| formula | space group | system | theory | remark | ΔH_f [eV/atom] | experiment |
|---|---|---|---|---|---|---|
| tetragonal TiCdK₂O₄ | I4̄ | - | MACE-MPA-0 (machine-learned potential) | doubtful: it relaxed to a cell whose proportions differ from the given one's by over 8% | -2.20 | - |
| orthorhombic FePdCo₆ | Pmm2 | - | PET-OMat-S (machine-learned potential) | - | 0.03 | - |
| Y2HfIr3 | P4/mmm | - | PET-MAD-S 1.6 (machine-learned potential) | - | -0.96 | - |
| rhombohedral BiCsCl₆ | R3̄m | - | DFT-r2SCAN | - | -1.11 | - |
| PtAg3 | Pm-3m | - | SOGGA | - | 0.02 | - |
| orthorhombic ordered In₀.₂Ga₀.₈P₀.₄As₀.₆ | Imm2 | - | DFT-HSE06 | - | -0.44 | - |
| rhombohedral cadmium metastannate (CdSnO₃) | R3̄ | R-3 order with 62% unlike pairs | DFT-PBEsol | - | -1.37 | - |
| Ga2Al3BN6 | R3 | - | PET-OMat-S (machine-learned potential) | - | -0.99 | - |
| HfVMo2N2 | Amm2 | - | DFT-PBEsol | - | -0.77 | - |
| orthorhombic Sc₄CSeS₂ | Imma | Imma order with 62% unlike pairs | DFT-r2SCAN | - | -1.78 | - |
| Hf3Pb2 | P4/mbm | - | DFT-HSE06 | - | -0.05 | - |
| Nb2FeNi9 | P4/mmm | - | DFT-PBEsol | - | -0.18 | - |
| trigonal TeAsCl | P3m1 | - | r²SCAN+D3(BJ) | - | -0.39 | - |
| tetragonal TiZr₄ScGe₄ | P4/m | - | DFT-HSE06 | - | -0.88 | - |
| ZrMnGe | P-62m | - | DFT-PBEsol | - | -0.62 | - |
| tetragonal BiGaIn₆ | P4/mmm | - | optPBE-vdW | doubtful: it includes the strain energy of another functional's geometry | 0.03 | - |
| tetragonal Al₃Co₄Ta | I4/mmm | - | r²SCAN+rVV10 | - | -0.52 | - |
| orthorhombic Sn₂H₆Cl₅SeTa | Cmc2₁ | - | PET-MAD-S 1.6+D3(BJ) (machine-learned potential) | - | -0.55 | - |
| L21 Fe₂TiSi | - | - | DFT-r2SCAN | - | -0.51 | - |
| monoclinic ordered PtNiGe₁.₅Si₀.₅ | Pm | - | TPSS | doubtful: it includes the strain energy of another functional's geometry | -0.44 | - |
| Li2Ga2Se3Te | C2 | - | DFT-HSE06 | - | -0.97 | - |
| Ir8Ag | I4/mmm | - | DFT-PBEsol | - | 0.41 | - |
| tetragonal TlAu₄Ca₅ | P4/mmm | - | DFT-PBEsol | - | -0.69 | - |
| orthorhombic AlNi₆Mo₅ | Immm | - | BLYP | doubtful: it includes the strain energy of another functional's geometry | -0.02 | - |
| Y4CuAg2In | R-3m | - | SOGGA | - | -0.34 | - |
| Zr2Ti2Au | Cmmm | - | DFT (LDA) | doubtful: it includes the strain energy of another functional's geometry | -0.16 | - |
| monoclinic Li₄Ge₂S₅O | Cm | - | DFT-r2SCAN | - | -1.12 | - |
| hexagonal IrGe | P6₃mc | - | DFT-PBEsol | - | 0.32 | IrGe (Pnma): formation enthalpy -66.2 kJ/mol (by direct synthesis calorimetry) |
| Na2YSbO4 | P2/m | - | DFT-HSE06 | doubtful: it includes the strain energy of another functional's geometry | -2.07 | - |
| rhombohedral NiCo | R3̄m | - | RPA@PBEsol | doubtful: it includes the strain energy of another functional's geometry | -0.03 | - |
| TiFePtZn | F-43m | - | DFT-PBEsol | - | -0.52 | - |
| trigonal CuNiRh₄ | P3m1 | - | SCAN | doubtful: the cell isn't fully relaxed | 0.07 | - |